Computed values

With PW91, we obtain for cubic manganese iridium iron nitride Mn6IrFeN2 in Fm-3m, cubic (ε_biax = -1.2% in the (001) plane) a density of states within about 0.2 eV of the Fermi level of 1.197 states/eV per atom, a spin polarisation near the Fermi level of 11.42 % and a largest spin moment on one atom of 2.886 μB. Calculations on trigonal HfSi3C2Ge2 in P3m1, trigonal with PBE yield a density of states within about 0.2 eV of the Fermi level of 0.288 states/eV per atom. Calculations on trigonal Co-Ni-Sn compound CoNiSn2 in P-3m1, trigonal with AM05+SOC yield a density of states within about 0.2 eV of the Fermi level of 0.617 states/eV per atom and a mean Fermi velocity of 5.500 10⁵ m/s. Calculations on tetragonal Sr-Cd-Ag compound SrCd2Ag in P4/mmm, tetragonal with PBEsol (remark: doubtful) yield a density of states within about 0.2 eV of the Fermi level of 0.477 states/eV per atom. With PBEsol, we obtain for tetragonal strontium titanium niobium oxide Sr2TiNbO6 in P4/mmm, tetragonal (ε = +2.4% along [001], all other strain components zero) a density of states within about 0.2 eV of the Fermi level of 0.197 states/eV per atom, an energy relative to the unstrained cell of 7.029 meV/atom and a uniaxial stress, positive in tension of 7.509 GPa. With rev-vdW-DF2, we obtain for Ta2PdS6 in C2/m a density of states within about 0.2 eV of the Fermi level of 0.135 states/eV per atom. Calculations on tetragonal CrTiCN in P4/mmm, tetragonal (-3% [100] uniaxial strain) with PBE (remark: not the ground state) yield a density of states within about 0.2 eV of the Fermi level of 0.527 states/eV per atom, a mean Fermi velocity of 3.230 10⁵ m/s, a spin polarisation near the Fermi level of 52.54 % and a largest spin moment on one atom of 2.366 μB. With PBE, we obtain for B2 WMo in Pm-3m a density of states within about 0.2 eV of the Fermi level of 0.542 states/eV per atom and an energy relative to the Ama2 structure of -95.17 meV/atom. With PBE, we obtain for YPd3Ge in P4mm a density of states within about 0.2 eV of the Fermi level of 0.563 states/eV per atom, a shear modulus (Hill average) of 37.47 GPa, a Young's modulus (Hill average) of 99.59 GPa, an elastic constant C11 of 140.7 GPa, an elastic constant C12 of 60.83 GPa and an elastic constant C13 of 79.08 GPa. Experimentally, unstrained Fe0.5Ni0.5 (alloy, Fm-3m) has an ordered moment of 2.6 μB (for Fe, neutron diffraction and magnetometry). Calculations on L10 NiFe in P4/mmm (+1% uniaxial strain along [100]) with optB88-vdW yield a density of states within about 0.2 eV of the Fermi level of 0.634 states/eV per atom, a mean Fermi velocity of 4.699 10⁵ m/s, a spin polarisation near the Fermi level of -45.56 %, a largest spin moment on one atom of 2.580 μB, an energy relative to the unstrained cell of 0.878 meV/atom and a uniaxial stress, positive in tension of 1.963 GPa. With PBEsol+SOC, we obtain for tetragonal thorium bismuth selenide ThBiSe in P4/nmm, tetragonal a density of states within about 0.2 eV of the Fermi level of 0.525 states/eV per atom. Calculations on rhombohedral gadolinium scandium telluride GdScTe2 in R-3m, rhombohedral (+1.6% [1-100] uniaxial strain) with r2SCAN (remark: doubtful) yield a density of states within about 0.2 eV of the Fermi level of 0.663 states/eV per atom and a spin polarisation near the Fermi level of -14.90 %. With LDA, we obtain for rhombohedral ZrWSiN in R3m, rhombohedral a density of states within about 0.2 eV of the Fermi level of 0.619 states/eV per atom and a mean Fermi velocity of 3.521 10⁵ m/s. Calculations on Cd2ZnTe3 in P-3m1 with PBE yield a density of states within about 0.2 eV of the Fermi level of 0.460 states/eV per atom. Calculations on CoCu3 in Cmme with PBE yield a density of states within about 0.2 eV of the Fermi level of 0.574 states/eV per atom, a spin polarisation near the Fermi level of -46.73 % and a largest spin moment on one atom of 1.776 μB. Calculations on tetragonal Mg-Au-Pd compound Mg6AuPd in P4/mmm, tetragonal with PBEsol (remark: doubtful: the k-mesh, or the interpolation on it, may be too coarse) yield a density of states within about 0.2 eV of the Fermi level of 0.299 states/eV per atom. Calculations on tetragonal hafnium niobium oxide HfNbO4 in P-4m2, tetragonal with PBEsol yield a density of states within about 0.2 eV of the Fermi level of 0.647 states/eV per atom. Experiment gives Ni (Fm-3m) an ordered moment of 0.6 μB (for Ni, reduced to saturation at 0 K). With PBEsol, we obtain for cubic nickel in Fm-3m, cubic a density of states within about 0.2 eV of the Fermi level of 1.624 states/eV per atom, a mean Fermi velocity of 2.903 10⁵ m/s, a spin polarisation near the Fermi level of -78.79 % and a largest spin moment on one atom of 0.662 μB. Calculations on tetragonal molybdenum hydride MoH in P4_2/mmc, tetragonal (lattice fixed to that of TiH) with PBEsol yield a density of states within about 0.2 eV of the Fermi level of 0.671 states/eV per atom and a mean Fermi velocity of 4.293 10⁵ m/s. Calculations on monoclinic ZrPdGe2Si2 in C2, monoclinic with PBEsol (remark: doubtful) yield a density of states within about 0.2 eV of the Fermi level of 0.513 states/eV per atom. With r2SCAN, we obtain for tetragonal Y-Pt-Zn compound Y2PtZn in P4/mmm, tetragonal (ε_biax = +1% in the (001) plane) a density of states within about 0.2 eV of the Fermi level of 0.540 states/eV per atom, a mean Fermi velocity of 5.308 10⁵ m/s, an energy relative to the unstrained cell of 1.931 meV/atom and a mean in-plane stress, positive in tension of 1.543 GPa. Calculations on HfTiNb2N4 in Pmm2 (-1.5% biaxial strain in the (001) plane) with PBEsol yield a density of states within about 0.2 eV of the Fermi level of 0.411 states/eV per atom, an energy relative to the unstrained cell of 8.898 meV/atom and a mean in-plane stress, positive in tension of -8.947 GPa. With PBEsol, we obtain for Hf2VPtSi4 in Pm (+2% uniaxial strain along [100]) a density of states within about 0.2 eV of the Fermi level of 0.453 states/eV per atom. With r2SCAN, we obtain for cubic hafnium niobium nitride HfNb3N4 in Pm-3m, cubic a density of states within about 0.2 eV of the Fermi level of 0.454 states/eV per atom. Calculations on rhombohedral tantalum molybdenum oxide Ta3MoO6 in R3, rhombohedral with r2SCAN yield a density of states within about 0.2 eV of the Fermi level of 0.541 states/eV per atom. Measurements on NdCrO3 (Pnma) find an ordered moment of 2.55 μB (for Cr, 4.2 K). With r2SCAN+rVV10, we obtain for NdCrO3 in Pm-3m (remark: not the ground state) a density of states within about 0.2 eV of the Fermi level of 1.479 states/eV per atom, a spin polarisation near the Fermi level of 100 % and a largest spin moment on one atom of 2.924 μB. Calculations on hexagonal Ag-In compound AgIn in P-6m2, hexagonal with r2SCAN+rVV10 yield a density of states within about 0.2 eV of the Fermi level of 0.262 states/eV per atom and a mean Fermi velocity of 11.83 10⁵ m/s. With revTPSS, we obtain for tetragonal strontium palladium germanide SrPd2Ge2 in I4/mmm, tetragonal (at 8 gigapascals) a density of states within about 0.2 eV of the Fermi level of 0.566 states/eV per atom. Calculations on CuSnO2 in P4mm (at 2 GPa) with LDA yield a density of states within about 0.2 eV of the Fermi level of 0.433 states/eV per atom and a mean Fermi velocity of 3.530 10⁵ m/s. With PBEsol, we obtain for Ni4MnAl3 in Im-3m a density of states within about 0.2 eV of the Fermi level of 0.565 states/eV per atom, a spin polarisation near the Fermi level of -23.29 % and a largest spin moment on one atom of 3.261 μB. Calculations on cubic Sc-Pt-Ga compound Sc2PtGa in Fm-3m, cubic with PBE yield a density of states within about 0.2 eV of the Fermi level of 0.596 states/eV per atom and a mean Fermi velocity of 4.734 10⁵ m/s. With PBE, we obtain for orthorhombic tantalum niobium tungsten carbide TaNbWC3 in Imm2, orthorhombic a density of states within about 0.2 eV of the Fermi level of 0.391 states/eV per atom.